Simulation summary

Calculations on P substituting for O in CsIO3 (R3m) (1 in 27) with PBEsol yield a net spin moment of the cell of 1 μB and a largest spin moment on one atom of 0.391 μB.
Calculations on a two-dimensional crystal of HfS5SeSn2 (No. 8) (thickness 1 layer) with HSE06@PBE yield a theoretical smallest direct gap of 1.883 eV.
With PBEsol, we obtain for Hg3Se2Te2Zn (010) (No. 8) (film 10.9 angstroms in thickness) an electron affinity of 4.5 eV.
With WC, we obtain for B19 IrW (100) (film 6.7 angstroms in thickness) a work function of 5.2 eV.
With PBE, we obtain for Zn incorporated on the Ga sublattice (ZnGa) in cubic gallium monophosphide (1 in every 16 substituted) a substitution energy of 0.8 eV.
Calculations on Al2GaInSb4 (No. 6) with PBE yield a lattice constant a of 7.341 Å, a lattice constant b of 4.456 Å and a lattice constant c of 7.722 Å.
With PBE, we obtain for LaPd2Sb2 (100) (No. 129) (film 7.0 angstroms in thickness) a mean distance to the nearest neighbour of 2.782 Å, a distance between the film's outermost nuclei of 5.391 Å and a shortest distance between two atoms of 2.582 Å.
With PBE, we obtain for Cs2Rb (010) (No. 69) (film 15.1 angstroms in thickness) (remark: doubtful: it includes the strain energy of another functional's geometry) a surface energy of 0.1 J/m².
Calculations on C incorporated on the N sublattice (CN) (next to 2 Mo and 4 Nb) in MoN2Nb (No. 25) (doped with 6.25% carbon) with PBEsol yield a density of states within about 0.4 eV of the Fermi level of 0.356 states/eV per atom.
With PET-OMat-S+D3(BJ) (machine-learned potential), we obtain for BiSb3Se3Te3 (Pm) a volume of 30 Å³ per atom.
Calculations on Al6AsP3Sb2 (100) (No. 5) (film 12.3 angstroms in thickness) with PET-OMAD-S (machine-learned potential) yield a surface energy of 0.7 J/m².
With PBE+D3(BJ), we obtain for CdS3Si (No. 156) a bulk modulus of 43 GPa.
Calculations on a neutral vacant Cd site (VCd) in Cd3Pd (No. 221) (Pd-rich case, periodic cell with 32 atoms) with r²SCAN yield a formation energy of 0.2 eV.
Calculations on Bi2SeTe2 (No. 166) with PBE+D3(BJ) yield a lattice constant a of 4.296 Å, a lattice constant c of 29.76 Å, a density of 7.875 g/cm³, a mean distance to the nearest neighbour of 3.058 Å and a mean spacing of the layers of 9.921 Å. In the lab, Bi2SeTe2 (R-3m) shows a = 4.28, c = 29.86 Å and a density of 8.08 g/cm³ (kawazulite, calculated from X-ray cell).
With PBEsol, we obtain for neutral antisite S on the Se sublattice (SSe) in Cd2S3SeZn2 (No. 156) (32-atom host supercell) a mean outward shift of the defect site's first shell of neighbours of -0.080 Å and a largest shift of a host atom of 0.136 Å.
Calculations on a two-dimensional crystal of Br4PbSn (No. 12) (2-layer) with HSE06@PBE yield an electron affinity of 4.0 eV.
Calculations on TaTi (010) (No. 65) (film 9.2 angstroms in thickness) with RPBE (remark: doubtful: it includes the strain energy of another functional's geometry) yield a surface energy of 2.1 J/m².
Calculations on LaMnRuSi2 (No. 119) with PBEsol yield a volume of 17 Å³ per atom.
Calculations on CoNi2Si6 (No. 71) with WC yield a density of states within about 0.4 eV of the Fermi level of 0.189 states/eV per atom.
Calculations on a neutral vacant O site (VO) (next to 2 Ge and 1 Ti) in Ge2HfO8Ti (No. 71) (36-site supercell, all Δμ = 0 relative to the elemental phases) with r²SCAN (remark: doubtful) yield a formation energy of 4.6 eV.
With PBE+D3(BJ), we obtain for a neutral vacant Te site (VTe) (site 2 of 3) in As2Sb2Se3Te3 (No. 8) (30-site supercell, all Δμ = 0 relative to the elemental phases) a formation energy of 1.4 eV.
With PBEsol, we obtain for the (11-20) surface of BaTlSiH (P3m1) (9.0 Å film) an ionization energy of 3.8 eV.
With PBE, we obtain for CSi3 (11-20) (No. 156) (film 5.0 angstroms in thickness) (remark: doubtful: it includes the strain energy of another functional's geometry) a surface energy of 0.9 J/m².
With HSE06, we obtain for zirconium titanate (ZrTiO4) (No. 88) a theoretical band gap of 4.8 eV. Experiment gives ZrTiO4 (alloy, Pbcn) a band gap of 3.65 eV (diffuse reflectance at room temperature).